Simulation summary

Si6C5Ge (Cm) was studied in DFT (PBE), where its unit-cell parameter a equals 10.85 Å, its length of lattice vector b equals 3.191 Å, its cell length c equals 9.545 Å and its β (conventional cell) equals 115.9 degrees. Within DFT (PBEsol), Mn on the Ag site in rhombohedral silver hydrogen fluoride (#166) (1 in 8) is found to have a unit-cell parameter a of 3.542 Å, a cell length c of 14.83 Å, a ⟨dNN⟩ (dopant site, 6-fold coordination) of 2.110 Å and a relative change in volume per atom of -3.245 %. Within DFT (PBEsol), half-Heusler yttrium platinum antimonide is found to have a unit-cell parameter a of 6.530 Å, a density ρ of 9.679 g/cm^3, a mean nearest-neighbor separation of 2.828 Å and a shortest nearest-neighbor distance of 2.828 Å. As measured, it has a = 6.532 Å (powder). Ge substituting for In in InBi (P4/nmm) (25% Ge) was studied in DFT (PBEsol), where its unit-cell parameter a equals 4.902 Å, its cell length c equals 4.739 Å, its ⟨dNN⟩ (dopant site, 12-fold coordination) equals 3.436 Å and its relative change in volume per atom equals -2.284 %. Within rev-vdW-DF2, FeBr3 (R-3) is found to have a unit-cell parameter a of 6.394 Å, a cell length c of 18.29 Å, a density ρ of 4.547 g/cm^3, a mean nearest-neighbor separation of 2.543 Å and an average spacing between adjacent layers of 6.097 Å. Measurements on it find a = 6.42, c = 18.4 Å (α-TiCl3 type, X-ray diffraction) and a density of 4.5 g/cm³ (hexagonal). Within DFT (PBEsol), Al on the Zn site (next to 3 S and 1 Te) in rhombohedral ordered ZnS0.5Te0.5 (#160) (1 in 14) is found to have a unit-cell parameter a of 4.086 Å, a cell length c of 19.79 Å, a ⟨dNN⟩ (dopant site, 4-fold coordination) of 2.442 Å and a relative change in volume per atom of 1.424 %. Hg substituting for In (site 4 of 4) in In2GaP2As (P3m1) (1 in 12) was studied in DFT (PBEsol), where its unit-cell parameter a equals 4.074 Å, its cell length c equals 20.36 Å, its ⟨dNN⟩ (dopant site, 4-fold coordination) equals 2.522 Å and its relative change in volume per atom equals -0.356 %. Within DFT (r2SCAN), Sb on the Si site (site 4 of 8) in orthorhombic ZrTi2TaSi8 (#25) (6.25% Sb) is found to have a unit-cell parameter a of 3.616 Å, a length of lattice vector b of 3.651 Å, a cell length c of 14.06 Å, a ⟨dNN⟩ (dopant site, 8-fold coordination) of 2.675 Å and a relative change in volume per atom of 3.374 %. Within DFT (PBEsol), trigonal tin(IV) nitride (#159) is found to have a unit-cell parameter a of 9.105 Å and a cell length c of 6.591 Å. Within DFT (PBEsol), As substituting for Ge (next to 3 Ge and 1 Si) in Ge5SiC2 (P3m1) (1 in 20) is found to have a unit-cell parameter a of 3.592 Å, a cell length c of 12.03 Å, a ⟨dNN⟩ (dopant site, 4-fold coordination) of 2.388 Å and a relative change in volume per atom of 0.494 %. Within DFT (LDA), rock-salt LaSe (Fm-3m) is found to have a unit-cell parameter a of 5.981 Å, a density ρ of 6.762 g/cm^3, a mean nearest-neighbor separation of 2.991 Å and a mean separation ⟨d⟩ between lanthanum and its 6 closest neighbors of 2.991 Å. In the lab, it shows a = 6.067 Å (fcc). Within DFT (PBEsol), orthorhombic ordered K0.6Na0.4Cl (#71) is found to have a unit-cell parameter a of 4.180 Å, a length of lattice vector b of 6.074 Å, a cell length c of 21.33 Å, a density ρ of 2.088 g/cm^3, a mean nearest-neighbor separation of 2.907 Å and a shortest nearest-neighbor distance of 2.787 Å. Within DFT (r2SCAN), a substitutional In impurity (site 1 of 2) in 4H-germanium (3.12% In) is found to have a unit-cell parameter a of 4.018 Å, a cell length c of 13.24 Å, a ⟨dNN⟩ (dopant site, 4-fold coordination) of 2.559 Å and a relative change in volume per atom of 1.456 %. Within DFT (PBE), SnGeSeTe (R3m) is found to have a unit-cell parameter a of 4.248 Å and a cell length c of 21.75 Å. Within DFT (PBE), Ge substituting for Al in InAl3As4 (P-43m) (1 in 12) is found to have a unit-cell parameter a of 5.859 Å, a ⟨dNN⟩ (dopant site, 4-fold coordination) of 2.580 Å and a relative change in volume per atom of 1.032 %. Cr on the Fe site in orthorhombic iron monoboride (#63) (8.33% Cr) was studied in DFT (PBEsol), where its unit-cell parameter a equals 2.857 Å, its length of lattice vector b equals 7.456 Å, its cell length c equals 2.939 Å, its ⟨dNN⟩ (dopant site, 7-fold coordination) equals 2.138 Å and its relative change in volume per atom equals 0.995 %. Within DFT (PBE), spinel germanium(IV) nitride is found to have a unit-cell parameter a of 8.314 Å, a density ρ of 6.332 g/cm^3, a mean nearest-neighbor separation of 1.945 Å and a mean separation ⟨d⟩ between germanium and its 4 closest neighbors of 1.981 Å. In the lab, it shows a = 8.213 Å (powder, X-ray diffraction) and a density of 6.57 g/cm³ (γ, spinel). Ge on the As site (site 6 of 6) in trigonal In3Ga2AlAs6 (#156) (1 in 18) was studied in DFT (PBEsol), where its unit-cell parameter a equals 4.162 Å, its cell length c equals 20.37 Å, its ⟨dNN⟩ (dopant site, 4-fold coordination) equals 2.505 Å and its relative change in volume per atom equals -0.171 %. Within DFT (PBEsol), Cu on the Mn site in rhombohedral manganese monosulfide (#166) (1 in 14) is found to have a unit-cell parameter a of 3.564 Å, a cell length c of 8.618 Å, a ⟨dNN⟩ (dopant site, 6-fold coordination) of 2.474 Å and a relative change in volume per atom of -1.438 %. Within DFT (PBEsol), orthorhombic ordered Ga0.25Sc0.75N (#47) is found to have a unit-cell parameter a of 3.128 Å, a length of lattice vector b of 4.458 Å and a cell length c of 6.202 Å. Within DFT (PBEsol), Ca2In (Pnma) is found to have a unit-cell parameter a of 7.092 Å, a length of lattice vector b of 5.317 Å, a cell length c of 9.839 Å, a density ρ of 3.491 g/cm^3, a mean nearest-neighbor separation of 3.247 Å and a shortest nearest-neighbor distance of 3.196 Å. Experimentally, Ca2In (Pnma) has a = 7.275, b = 5.371, c = 9.99 Å (diffraction, on the paper's own axes). trigonal ZrSnS4 (#156) was studied in PBE+D3(BJ), where its unit-cell parameter a equals 3.651 Å and its cell length c equals 23.23 Å. tetragonal BaIn4 (#139) was studied in DFT (PBEsol), where its unit-cell parameter a equals 4.945 Å, its cell length c equals 12.01 Å, its density ρ equals 6.748 g/cm^3, its mean nearest-neighbor separation equals 3.053 Å and its shortest nearest-neighbor distance equals 2.803 Å. Al substituting for Ge (site 4 of 4) in Ge4SiC (P3m1) (1 in 16) was studied in DFT (PBE), where its unit-cell parameter a equals 3.769 Å, its cell length c equals 9.429 Å, its ⟨dNN⟩ (dopant site, 4-fold coordination) equals 2.425 Å and its relative change in volume per atom equals -0.074 %.